[r²SCAN] Ag4InNbS6 (P3): volume per atom = 21.1 Å³ per atom
[r²SCAN] La3O (P63/mcm): volume per atom = 29.3 Å³ per atom
[r2SCAN+rVV10] K3ScBr6 (C2/c): volume per atom = 33.8 Å³ per atom
[r²SCAN] CsMg4Sb2O6F7 (P312): volume per atom = 13.7 Å³ per atom
[r²SCAN] USeS (Pnma): volume per atom = 22.3 Å³ per atom
[HSE06] Ba7Cu8PtSi16O48 (P1): volume per atom = 13.9 Å³ per atom
[LDA] La2Pt6Si (P4mm): volume per atom = 17.9 Å³ per atom
[r²SCAN] Hf4ReMnIr2 (R-3m): volume per atom = 16.9 Å³ per atom
[r²SCAN] LiCuCdGeS4 (Pc): volume per atom = 20.5 Å³ per atom
[r2SCANh] AlTaO4 (C2/m): volume per atom = 11.7 Å³ per atom [measured: volume = 11.73 Å³/atom (diffraction)]
[r2SCAN+rVV10] BaMgTe2 (I-42d): volume per atom = 36.6 Å³ per atom
[r2SCAN+rVV10] KBa2NiCl3 (P4/mmm): volume per atom = 33.7 Å³ per atom
[HSEsol] NaLi6Pb8Cl24 (P-1): volume per atom = 25.7 Å³ per atom
[r²SCAN] ScGe5 (Cmcm), nonmagnetic calculation: volume per atom = 18.8 Å³ per atom
[r²SCAN] La2Ni2Se (R-3m): volume per atom = 23.2 Å³ per atom
[r2SCAN+rVV10] Tl2CdGeTe4 (I-42m): volume per atom = 31.8 Å³ per atom [measured: volume = 31.08 Å³/atom (175 K, diffraction)]